First-principles data

Crystal	Symmetry	Case	observed	Functional	Volume [Å³ per atom]
AlInGa4As6	Cm	-	-	MACE-MPA-0 (machine-learned potential)	24.6
ScAlN2	Cm	-1.5% biaxial strain in the (010) plane	-	PBE	12.2
Au5Ag	P2/m	-	-	PBE	17.9
metallic silver	R-3m	pressure: 2 GPa	Ag (Fm-3m) at ambient pressure: volume 17.06 Å³/atom (diffraction)	optB88-vdW	17.7
Cu2Si	P6_3/mmc	pressure: 6 GPa	-	PBEsol	11.8
Ag5In3Sb4	Pmm2	-	-	PBE	24.6
SrPbTi2O6	Fm-3m	uniaxially strained by +0.75% along [111]	-	PET-OMAD-S (machine-learned potential)	12.0
K3SbCl6	Fm-3m	-	-	LDA	31.0